La5Ag4Sn (space group P4/mmm, no. 123), strained +1.12% in shear between [110] and [001] by r2SCAN+SOC → density of states within about 0.2 eV of the Fermi energy 0.895 states/eV per atom
Ag2CuSbTe4 (space group I-4, no. 82) by DFT-r2SCAN → mass density 6.044 g/cm³, mean NN distance 2.644 Å, unit-cell edge length a 6.382 Å, length of lattice vector c 12.29 Å, ⟨d⟩ from the Sb site to its 4 NNs 2.811 Å
rock salt InP (space group Fm-3m, no. 225), at 1 GPa by vdW-DF-C09 → elastic stiffness coefficient c44 26.22 GPa, ν_VRH 0.296, speed of sound (longitudinal, polycrystalline) 4.787 km/s, S-wave velocity of the polycrystalline material 2.575 km/s, θD^el 311.1 K [measured: InP (F-43m) at ambient pressure: Poisson's ratio 0.36; InP (zincblende, F-43m) at ambient pressure: longitudinal speed of sound 5.13 km/s (300 K), transverse speed of sound 3.1 km/s (300 K), Debye temperature 321 K (0 K)]
Cu3Se2 (space group Cmcm) by DFT-PBEsol → ΔEf -0.1 eV atom⁻¹ [measured: Cu3Se2 (P-421m): formation enthalpy -94.6 kJ/mol (powder, 298.15 K, EMF)]